First-principles data

* Sr3Ca3SnS8 in R-3m: r2SCAN+D3(BJ)-ATM cell volume per atom 25.9 Å3/atom
* wurtzite MgTe in P63mc, -2% uniaxial strain along [11-20]: BLYP cell volume per atom 36.0 Å3/atom; vs lab value: unstrained MgTe (P63mc): volume 32.42 Å³/atom (diffraction)
* LaPtGe2As in I4mm: r2SCAN cell volume per atom 20.5 Å3/atom
* Sc2AlO in P63/mmc: HSE12s cell volume per atom 15.5 Å3/atom
* Sn3NO4F3 in R3: r2SCAN cell volume per atom 17.5 Å3/atom
* TiF3 in Pm-3m: SevenNet-l3i5 (machine-learned potential) cell volume per atom 15.4 Å3/atom; vs lab value: TiF3 (R-3c): volume 14.53 Å³/atom (diffraction)
* KB3S5 in P1, +2.4% uniaxial strain along [010]: MACE-MPA-0 (machine-learned potential) cell volume per atom 21.8 Å3/atom
* YRu2Si2 in Fmmm: r2SCAN+rVV10 cell volume per atom 16.4 Å3/atom
* trigonal BaSi2, -2.4% uniaxial strain along [11-20]: PBEsol cell volume per atom 24.2 Å3/atom; vs lab value: unstrained BaSi2 (P-3m1): volume 25.20 Å³/atom (diffraction)
* SrPdAu4 in F-43m: SevenNet-0 (machine-learned potential) cell volume per atom 20.9 Å3/atom
* BaSnTe in P-6m2: LDA (remark: doubtful: it relaxed to a cell whose proportions differ from the given one's by over 8%) cell volume per atom 33.2 Å3/atom
* Ta4Mo3 in P6/mmm: AM05 cell volume per atom 17.1 Å3/atom
* Ti2V3Cr in R-3m: HSE06 cell volume per atom 14.2 Å3/atom
* Be2HgZnTe4 in P3m1: PBEsol cell volume per atom 26.4 Å3/atom
* Ti2MnFePt4 in Cmmm: PBEsol cell volume per atom 14.2 Å3/atom
* ordered AlP0.5Sb0.5 in R3m: LDA cell volume per atom 24.0 Å3/atom